Compound  Space group  System  Theory  Remark  Result  experimental value
W3MoO12  P4  -3% biaxial strain in the (001) plane  PBE  without LO-TO splitting  highest phonon wavenumber at q = 0 (without LO–TO splitting) 1038 cm⁻¹  -
MoO₆Se  -  two-dimensional crystal  HSEsol  doubtful  WF 9.6 eV  -
hexagonal Co₅Y  P6/mmm  -  MACE-MPA-0 (machine-learned potential)  -  volume per atom 14 Å³ per atom  volume = 14.06 Å³/atom (diffraction)
rhombohedral Ge₆SiSn₃  R3m  -  LDA  doubtful  mean density of states in a window of roughly ±0.2 eV centred on E_F 0.035 states/eV per atom  -
tetragonal Ca₃MnO₇Re  I4mm  -  revPBE  -  mean density of states in a window of roughly ±0.4 eV centred on E_F 0.236 states/eV per atom; electron spin polarization in an energy window around E_F 21.60 %; maximum spin magnetic moment on a single atom 2.997 μB  -
GeSi7  Pm  on the lattice of SnSi7  PET-OMat-S (machine-learned potential)  -  bulk modulus K 68 GPa  -
monoclinic Ir₅Mo₇Pt₃W  Pm  -1% axial strain in the [001] direction  MACE-MPA-0 (machine-learned potential)  -  strain-induced change in total energy 1.811 meV atom⁻¹; σ (uniaxial, tension positive) -3.877 GPa  -
tetragonal MgO₄Sn₃  P4mm  -  MACE-MPA-0+D3(BJ) (machine-learned potential)  doubtful: the cell is unstable against strain in DFT  bulk modulus K 48 GPa  -
monoclinic Ge₅Se₄Te  C2/m  -  LAK  -  ΔH_f 0.0 eV per atom  -
LiPtGa2  Fm-3m  -  SevenNet-l3i5 (machine-learned potential)  -  wavenumber of the lowest-lying optical phonon at the Brillouin zone centre (negative if imaginary) 105.8 cm⁻¹  -
1T-PtSe₂  -  biaxially strained by -2.25% in the (0001) plane  PBE+D3(BJ)  -  lattice constant a 3.687 Å; unit-cell edge length c 4.984 Å; mass density 9.990 g/cm^3; mean NN distance 2.509 Å; shortest Pt–X distance (X in the first shell) 2.509 Å; distance from platinum to the furthest atom in its first coordination sphere 2.509 Å  unstrained PtSe2 (1T, P-3m1): a = 3.728, c = 5.081 Å; unstrained PtSe2 (P-3m1): density = 9.53 g/cm³
tetragonal CrMoN  P4/nmm  -  WC  -  mean density of states in a window of roughly ±0.2 eV centred on E_F 0.558 states/eV per atom  -
orthorhombic Ga₂NbSc  Pmm2  -  PBEsol  -  lattice constant a 2.901 Å; cell length b 4.576 Å; unit-cell edge length c 5.345 Å; mass density 6.490 g/cm^3; mean NN distance 2.812 Å  -
tetragonal AlCo₂Ir  P4/mmm  -  PW91  doubtful  magnetization M 0.2 μB/atom  -
hexagonal BN  P6₃/mmc  starting from the NiAs-type structure  LDA  doubtful: it includes the strain energy of another functional's geometry  ΔH_f 0.1 eV per atom  BN (phase not stated): formation enthalpy = -252 kJ/mol (298 K)
monoclinic CaLa₂O₆Ti  P2₁/c  -1.5% axial strain in the [010] direction  PBEsol  -  distance from lanthanum to the furthest atom in its first coordination sphere 2.937 Å; average transverse strain 0.515 %  -
CO2  P3121  -  HSE06@PBE  -  calculated band gap 8.6 eV  -
Zr2SSe3  P3m1  -  GFN1-xTB (tight binding)  doubtful: it relaxed to a cell whose proportions differ from the given one's by over 8%  wavenumber of the lowest-lying optical phonon at the Brillouin zone centre (negative if imaginary) 23.98 cm⁻¹  -
rocksalt GeTe  Fm-3m  under 2 GPa  PBEsol  doubtful: the gap is so narrow that the bands may be crossed or inverted  calculated band gap 0.0 eV  GeTe (R3m) at ambient pressure: optical gap = 0.8 eV (crystalline, approximate absorption edge, probably Burstein-shifted above the true gap)
B2 ScRu  Pm-3m  +1% biaxial strain in the (111) plane  LDA  -  wavenumber of the lowest-lying optical phonon at the Brillouin zone centre (negative if imaginary) 221.0 cm⁻¹  -
PtCu3Sn4  P2/m  +2% biaxial strain in the (010) plane  r2SCAN+SOC  -  mean density of states in a window of roughly ±0.2 eV centred on E_F 0.353 states/eV per atom  -
orthorhombic GaIn₂S₃  Immm  -  PBE  -  distance from sulfur to the furthest atom in its first coordination sphere 2.861 Å  -
orthorhombic GeHf₂O₆  C222  -  MACE-MPA-0 (machine-learned potential)  -  wavenumber of the lowest-lying optical phonon at the Brillouin zone centre (negative if imaginary) -65.80 cm⁻¹  -
cubic Ag₂AlCo  Fm-3m  -  r2SCAN+rVV10  -  magnetization M 0.4 μB/atom  -